DFT results

At the r²SCAN level, SnMg3Tl4F12 in Im-3m shows a principal EFG component V_zz at the Tl site of 3.03 ×10²¹ V/m², a quadrupole asymmetry parameter for thallium of 0.00, a principal EFG component V_zz at the Mg site of -2.21 ×10²¹ V/m², a quadrupole asymmetry parameter for magnesium of 0.00, a size of the Mg NMR quadrupolar coupling C_Q of 10.6 MHz and a highest nuclear quadrupole resonance frequency of magnesium of 3.19 MHz.

According to r²SCAN+rVV10, ZnRb2P2Se6 in P-1 has a band center ε_4p − E_VBM of occupied Se states of -2.02 eV.

Experiment gives Tm2S3 (R-3c) a volume of 24.11 Å³/atom (diffraction). At the r²SCAN level, thulium sesquisulfide in Pnma shows a volume of 20.6 A^3/atom.

At the r²SCAN level, Co5Fe2 in P-1 shows an occupation n_3d per Fe atom of 6.7, a DOS-weighted average of E − E_F over occupied Fe 3d states of -3.08 eV, an occupation n_3d per Co atom of 7.7 and a DOS-weighted average of E − E_F over occupied Co 3d states of -3.21 eV.